| compound | space group | case | method | remark | theoretical E<sub>g</sub>^dir [eV] | measured |
|---|---|---|---|---|---|---|
| titanium(IV) sulfide | P-3m1 | in the SnS<sub>2</sub> lattice | HSE | doubtful: the step to a band edge, which was taken from another method's bands, may not hold here | 1.048 | - |
| rutile stannic oxide | - | strained +2.25% in shear between [100] and [001] | HSE06@PBE | - | 2.376 | unstrained SnO2 (rutile, P42/mnm): band gap = 3.8 eV (powder, UV-vis-NIR diffuse reflectance) |
| β-Ga2Se3 | Cc | -2.25% biaxial strain in the (001) plane, other dimensions held | HSE06@PBE | - | 2.034 | unstrained Ga2Se3 (Cc): band gap = 2.28 eV (optical absorption edge) |
| LuAP | P6<sub>3</sub>/mmc | - | HSE06@PBE | - | 5.823 | - |
| thallium lead iodide | Pm-3m | - | GW (G₀W₀@PBE) | - | 1.723 | TlPbI3 (Cmcm): band gap = 2.3 eV |
| Zn3GeO4 | Cm | - | rev-vdW-DF2 | doubtful: it relaxed to a cell whose proportions differ from the given one's by over 8% | 0.642 | - |
| wurtzite magnesium telluride | - | -3.6% biaxial strain parallel to (0001) | DFT-LDA | - | 2.185 | unstrained MgTe (β, wurtzite, P63mc): band gap = 3.49 eV (direct) |
| RbKMg<sub>2</sub>F<sub>6</sub> | Fm-3m | - | GGA-PBE | - | 6.936 | - |
| CdZn3S2Te2 | Cmm2 | +1.5% uniaxial strain along [001] | PBE0@PBE | - | 2.174 | - |
| tin(II) sulfide | - | two-dimensional crystal | HSE06@PBE | - | 2.102 | - |
| InGaO<sub>3</sub> | R-3 | +2% equibiaxial strain in (0001), other strain components zero | HSE06@PBE | - | 2.811 | unstrained InGaO3 (β-Ga2O3 type, C2/m): band gap = 3.3 eV (approximate) |
| HfSi<sub>3</sub>O<sub>8</sub> | P3 | at 1.5 GPa | HSE | - | 6.871 | - |
| rock-salt lithium fluoride | - | at 5 GPa | HSE06@PBE | - | 12.20 | LiF (Fm-3m) at ambient pressure: band gap = 13.6 eV (direct, at zone centre) |
| CdZnSeTe | P3m1 | - | HSE | - | 0.719 | - |
| GeSi<sub>2</sub>O<sub>6</sub> | C2 | -1% uniaxial strain parallel to [100] | PBE0@PBE | - | 7.283 | - |
| SiGe | P3m1 | - | HSE06@PBE | - | 1.559 | - |